Experiment gives CaMoO4 (I41/a) a band gap of 3.79 eV (tetragonal scheelite, powder, UV-vis diffuse reflectance). At the B3PW91 level, scheelite-type CaMoO$_{4}$ (I4$_{1}$/a) shows a computed widest gap near the Fermi level of 5.159 eV and a computed gap between filled and empty levels of 5.159 eV.
Experimentally, Ca2SnO4 (Pbam) has a band gap of 5.05 eV. At the DFT (LDA) level, Ca$_{2}$SnO$_{4}$ (Imma) shows a computed widest gap near the Fermi level of 2.046 eV and a computed gap between filled and empty levels of 2.046 eV.
According to HSEsol, wurtzite-stannite Ag$_{2}$HgSnSe$_{4}$ (remark: doubtful) has a computed widest gap near the Fermi level of 0.336 eV and a computed gap between filled and empty levels of 0.336 eV.
According to rev-vdW-DF2, Pb$_{3}$Sn$_{2}$S$_{3}$Te$_{2}$ (Cm) has a computed widest gap near the Fermi level of 0.615 eV and a computed gap between filled and empty levels of 0.615 eV.
When undoped SbSI (Pnma) is measured, the band gap is 1.9 eV (powder, room-temperature diffuse reflectance). According to r²SCAN+rVV10, the $\mathrm{Se_{I}}$ defect in SbSI (C2/m) (1 of 12 replaced) has a computed widest gap near the Fermi level of 1.583 eV and a computed gap between filled and empty levels of 0.000 eV.
In the lab, undoped Ga0.75In0.25Sb (alloy, F-43m) shows a band gap of 0.5 eV (polycrystal, 300 K, electrical and optical). At the DFT-HSE06 level, the $\mathrm{Ga_{Sb}}^{0}$ defect (next to 4 Ga) in InGa$_{3}$Sb$_{4}$ (Pmm2) (32-site supercell) shows a computed widest gap near the Fermi level of 0.365 eV and a computed gap between filled and empty levels of 0.000 eV.
At the r²SCAN+D4 level, the $\mathrm{H_{i}}^{0}$ defect in Al$_{4}$N$_{3}$P (Cmc2$_{1}$) (48-site supercell) shows a computed widest gap near the Fermi level of 1.449 eV and a computed gap between filled and empty levels of 0.531 eV.
At the DFT (LDA) level, the $\mathrm{H_{O}}$ defect (next to 2 Zr) in K2NiF4-type Ba$_{2}$ZrO$_{4}$ (1 of 20 replaced) shows a computed widest gap near the Fermi level of 3.166 eV and a computed gap between filled and empty levels of 0.000 eV.
Experimentally, undoped GaSe (R3m) has a band gap of 2.0 eV. At the BEEF-vdW level, the $\mathrm{Rh_{Se}}$ defect (site 2 of 2) in γ-GaSe (1 of 14 replaced) shows a computed widest gap near the Fermi level of 0.824 eV and a computed gap between filled and empty levels of 0.000 eV.
When undoped YTaO4 (C2/c) is measured, the band gap is 5.0 eV (transmittance). At the OFR2 level, the $\mathrm{H_{O}}$ defect (3-fold site) in M-YTaO$_{4}$ (1 of 16 replaced) shows a computed widest gap near the Fermi level of 3.405 eV and a computed gap between filled and empty levels of 0.502 eV.
At the r²SCAN+D3(BJ) level, a neutral H interstitial in LiLa2RuO6 (P21/c) (40-atom cell) (remark: not the ground state) shows a computed widest gap near the Fermi level of 0.433 eV and a computed gap between filled and empty levels of 0.072 eV.
According to DFT-HSE06, the $\mathrm{Se_{S}}^{0}$ defect (site 3 of 4) in CdZn$_{5}$S$_{4}$Se$_{2}$ (Pm) (24-site supercell) has a computed widest gap near the Fermi level of 2.651 eV and a computed gap between filled and empty levels of 2.651 eV.
According to DFT-PBEsol, the $\mathrm{Va_{F}}^{0}$ defect in AgVF$_{6}$ (R-3) (32-site supercell) has a computed widest gap near the Fermi level of 1.024 eV and a computed gap between filled and empty levels of 0.000 eV.
Measurements on undoped Cu2SiS3 (Cc) find a band gap of 2.56 eV (powder). At the DFT-PBEsol level, the $\mathrm{Te_{S}}$ defect (site 3 of 3) in Cu$_{2}$SiS$_{3}$ (Fdd2) (1 of 12 replaced) shows a computed widest gap near the Fermi level of 0.915 eV and a computed gap between filled and empty levels of 0.915 eV.
According to DFT-HSE06, the $\mathrm{v_{As}}^{0}$ defect in K$_{2}$LiAs (Cmcm) (32-site supercell) has a computed widest gap near the Fermi level of 0.818 eV and a computed gap between filled and empty levels of 0.000 eV.
In experiments on BaTiO3 (P4mm), the band gap is 3.2 eV (undoped). At the OFR2 level, BaTiO$_{3}$ (Amm2) shows a computed widest gap near the Fermi level of 2.223 eV and a computed gap between filled and empty levels of 2.223 eV.
Experimentally, undoped PbS0.5Se0.5 (alloy, Fm-3m) has a band gap of 0.33 eV (300 K). At the DFT-HSE06 level, Br substituting for S (site 1 of 2) in Pb2SSe (Pmmm) (1 in 6) (remark: doubtful: the cells may differ in a second way, such as a distortion that only some of them made, so their differences needn't come from the stated change) shows a computed widest gap near the Fermi level of 0.594 eV.
At the r²SCAN+D3(BJ) level, KNa$_{2}$YCl$_{6}$ (R3) shows a computed widest gap near the Fermi level of 5.908 eV and a computed gap between filled and empty levels of 5.908 eV.
According to DFT-HSE06, the $\mathrm{Cs_{Rb}}$ defect in Rb$_{2}$MnBr$_{4}$ (I4/mmm) (1 of 8 replaced) has a computed widest gap near the Fermi level of 4.549 eV, a computed gap between filled and empty levels of 4.549 eV, a net spin moment of the cell of 0.000 μB and a largest spin moment on one atom of 4.619 μB.
According to HSE12, the $\mathrm{Sb_{Se}}$ defect in Al$_{4}$C$_{2}$SSe (I-4) (1 of 8 replaced) has a computed widest gap near the Fermi level of 0.905 eV, a computed gap between filled and empty levels of 0.857 eV, a net spin moment of the cell of 1 μB and a largest spin moment on one atom of 0.272 μB.
According to DFT-r2SCAN, the $\mathrm{v_{O}}^{0}$ defect (site 3 of 9) in anhydrous phase B-type Mg$_{14}$Ge$_{5}$O$_{24}$ (86-site supercell) has a computed widest gap near the Fermi level of 3.079 eV and a computed gap between filled and empty levels of 3.079 eV.
According to LMBJ, wolframite-type InTaO$_{4}$ has a computed widest gap near the Fermi level of 5.478 eV and a computed gap between filled and empty levels of 5.478 eV.
Experimentally, undoped ZnAs2 (P21/c) has a band gap of 0.92 eV. At the GW (G0W0@r²SCAN) level, the $\mathrm{Pb_{Zn}}$ defect (site 2 of 2) in monoclinic ZnAs$_{2}$ (1 of 8 replaced) shows a computed widest gap near the Fermi level of 0.490 eV and a computed gap between filled and empty levels of 0.490 eV.
At the vdW-DF2 level, a neutral Pb vacancy (next to 5 Se and 1 Te) in Pb5SSe3Te (I4mm) (30-atom cell) shows a computed widest gap near the Fermi level of 0.623 eV and a computed gap between filled and empty levels of 0.000 eV.
When undoped Lu2SiO5 (C2/c) is measured, the optical gap is 6.6 eV (8 K). At the DFT-r2SCAN level, the $\mathrm{S_{O}}$ defect (site 2 of 5) in X1-Lu$_{2}$SiO$_{5}$ (1 of 20 replaced) shows a computed widest gap near the Fermi level of 4.867 eV and a computed gap between filled and empty levels of 4.867 eV.
Experiment gives undoped YVO4 (zircon, I41/amd) a band gap of 3.8 eV (single crystal, optical absorption and reflectance). At the DFT-HSE06 level, the $\mathrm{Cd_{V}}$ defect in scheelite-type YVO$_{4}$ (1 of 4 replaced) shows a computed widest gap near the Fermi level of 1.543 eV, a computed gap between filled and empty levels of 0.140 eV, a net spin moment of the cell of 1.002 μB and a largest spin moment on one atom of 0.663 μB.
According to DFT-HSE06, the $\mathrm{Si_{P}}$ defect (site 6 of 7) in Ga$_{4}$Al$_{4}$P$_{7}$As (Cm) (1 of 21 replaced) (remark: doubtful: the cell isn't fully relaxed) has a computed widest gap near the Fermi level of 1.853 eV and a computed gap between filled and empty levels of 0.000 eV.
According to DFT-HSE06, In$_{3}$Ga$_{3}$P$_{2}$As$_{4}$ (P1) has a computed widest gap near the Fermi level of 0.691 eV and a computed gap between filled and empty levels of 0.691 eV.
According to DFT-HSE06, CdZnO$_{2}$ (I-42d) has a computed widest gap near the Fermi level of 1.451 eV and a computed gap between filled and empty levels of 1.451 eV.
At the DFT-HSE06 level, stannite Cu$_{2}$CdGeTe$_{4}$ shows a computed widest gap near the Fermi level of 0.751 eV and a computed gap between filled and empty levels of 0.751 eV.
According to revPBE0, the $\mathrm{Ag_{In}}$ defect in delafossite CuInO$_{2}$ (1 of 7 replaced) has a computed widest gap near the Fermi level of 1.260 eV, a computed gap between filled and empty levels of 1.192 eV, a net spin moment of the cell of 2 μB and a largest spin moment on one atom of 0.545 μB.
At the optB88-vdW level, Ga$_{4}$BP$_{5}$ (I-4m2) shows a computed widest gap near the Fermi level of 0.716 eV and a computed gap between filled and empty levels of 0.716 eV.